K6OTe2 in P-3m1, #164 by r²SCAN+rVV10 → cell volume per atom 32 A^3/atom
Ba3O9SrTa2 in P-3m1, #164 by r2SCAN → cell volume per atom 16 A^3/atom; vs experiment: Ba3O9SrTa2 (P63/mmc): volume = 16.34 Å³/atom (diffraction)
CeN2Sr in R-3m, #166 by r²SCAN+rVV10 → cell volume per atom 17 A^3/atom; vs experiment: volume = 17.00 Å³/atom (diffraction)
lutetium(III) oxide in Pnma, #62 by r2SCAN → cell volume per atom 13 A^3/atom; vs experiment: Lu2O3 (I213): volume = 14.02 Å³/atom (diffraction)